DFT (r2SCAN) predicts that Rb2WCl6 [Fm-3m] (at 1 GPa) has a volume of 26.0 Å³/atom. Measurements on Rb2WCl6 (Fm-3m) at ambient pressure find a volume of 27.42 Å³/atom (293 K, diffraction). DFT (PBE) gives berlinite AlPO4 [P3121] (+2% biaxial strain in the (0001) plane) a lattice constant a of 5.157 Å, a lattice constant c of 11.12 Å, a density of 2.373 g/cm³, a mean distance to the nearest neighbour of 1.585 Å, a shortest distance from P to its first shell of neighbours of 1.549 Å and a longest distance from P to its first shell of neighbours of 1.551 Å. Measurements on unstrained AlPO4 (P3121) find a density of 2.57 g/cm³ (printed as specific gravity). Measurements on unstrained AlPO4 (berlinite, P3121) find a = 4.943, c = 10.948 Å. MACE-MPA-0+D3(BJ) (machine-learned potential) predicts that bismuth ruthenium oxide [Fd-3m, No. 227] ((110) in-plane biaxial strain of -1%) has an energy relative to the unstrained cell of 2.055 meV/atom and a mean in-plane stress, positive in tension of -2.615 GPa. DFT (PBE) predicts that 2H-YCuO2 [P63/mmc] has a theoretical smallest direct gap of 2.644 eV. DFT (PBE) gives ZrTaSi2 [Pmmm, No. 47] (16 GPa) a longest distance from Ta to its first shell of neighbours of 2.615 Å and a change in volume of -9.164 %. DFT (r2SCAN) gives LiY2Al [Fm-3m, No. 225] a density of states within about 0.2 eV of the Fermi level of 0.695 states/eV per atom and a mean Fermi velocity of 2.394 10⁵ m/s. DFT (PBE) predicts that body-centered cubic titanium (5 GPa) has a volume of 16.5 Å³/atom. When Ti (Im-3m) at ambient pressure is measured, the volume is 17.68 Å³/atom (298 K, diffraction). WC predicts that FeCoPdNi [Pmmm, No. 47] has a density of states within about 0.2 eV of the Fermi level of 0.719 states/eV per atom, a mean Fermi velocity of 3.623 10⁵ m/s, a spin polarisation near the Fermi level of -56.16 % and a largest spin moment on one atom of 2.867 μB. PET-OMAD-S (machine-learned potential) gives palladium [Fm-3m, No. 225] (under uniaxial strain of +0.5% in the [111] direction) a volume of 14.6 Å³/atom. Experiment gives unstrained Pd (Fm-3m) a volume of 14.71 Å³/atom (diffraction). DFT (PBEsol) gives Mg6S5Se [P3m1, No. 156] a theoretical smallest direct gap of 2.650 eV. MACE-MPA-0 (machine-learned potential) gives Fe2CoPt [P4mm] a shear modulus (Hill average) of 77.72 GPa, a Young's modulus (Hill average) of 206.1 GPa, an elastic constant C11 of 307.2 GPa, an elastic constant C12 of 98.83 GPa, an elastic constant C13 of 179.5 GPa and an elastic constant C33 of 244.5 GPa. DFT (r2SCAN) predicts that Zr3Nb2N5 [R-3m, No. 166] has a density of 7.643 g/cm³, a mean distance to the nearest neighbour of 2.249 Å, a lattice constant a of 3.194 Å and a mean distance from the Zr site to its 6 nearest neighbours of 2.279 Å. r2SCAN+rVV10 gives pyrochlore lutetium hafnate [Fd-3m, No. 227] a shear modulus (Hill average) of 104.2 GPa, a Young's modulus (Hill average) of 264.6 GPa, an elastic constant C11 of 348.9 GPa, an elastic constant C12 of 112.7 GPa and an elastic constant C44 of 95.80 GPa. DFT (PBE) gives HfTa3Si8 [Amm2, No. 38] a volume of 15.4 Å³/atom. WC gives Mg2SSe [Ima2] (remark: doubtful: it includes the strain energy of another functional's geometry) an energy relative to the P-4m2 order of 0.856 meV/atom. DFT (PBE) predicts that Zn2SSe [P3m1] (+1% uniaxial strain along [11-20]) (remark: without LO-TO splitting) has a highest zone-center phonon frequency of 284 cm-1. GFN1-xTB (tight binding) predicts that SnSi4C5 [R3m, No. 160] has a mean electron effective mass of 0.60 m_e. DFT (PBE) predicts that Rb3Cl2Br [P-3m1, No. 164] (at the lattice parameters of Cs3Cl2Br) has a mean distance to the nearest neighbour of 3.563 Å and a mean distance from the Rb site to its first shell of neighbours of 3.907 Å. PBE0@PBE predicts that Mg3Zn5SSe7 [Pm, No. 6] ((010) in-plane biaxial strain of +1.5%) has a theoretical band gap of 3.12 eV. DFT (PBE) gives Mg3Au [P6_3/mmc, No. 194] ((0001) in-plane biaxial strain of -0.8%) a lattice constant a of 4.669 Å, a lattice constant c of 8.560 Å, a density of 5.547 g/cm³, a mean distance to the nearest neighbour of 2.747 Å, a shortest distance from Mg to its first shell of neighbours of 2.695 Å and a longest distance from Mg to its first shell of neighbours of 3.075 Å. Measurements on unstrained Mg3Au (P63/mmc) find a = 4.64, c = 8.46 Å (diffraction). TPSS gives h-magnesium monoxide a bulk modulus of 130 GPa. In experiments on MgO (NaCl-type cubic, Fm-3m), the bulk modulus is 160 GPa (powder, 300 K, synchrotron XRD in diamond-anvil cell). DFT (PBEsol) predicts that In4P2AsSb [P-42m, No. 111] has a lowest optical phonon at the zone centre (negative if imaginary) of 45.20 cm⁻¹. rev-vdW-DF2 predicts that 2H-tungsten(IV) selenide (+2% biaxial strain in (0001), no Poisson relaxation) has a theoretical smallest direct gap of 1.297 eV. Experiment gives WSe2 (P63/mmc) a smallest direct gap of 1.69 eV (as the energy of the A exciton, extrapolated to 0 K, by reflectance contrast spectroscopy, on a flake 20 nm thick). MACE-MPA-0 (machine-learned potential) gives Fe2Au3 [I4/mmm, No. 139] a lowest optical phonon at the zone centre (negative if imaginary) of 49.29 cm⁻¹.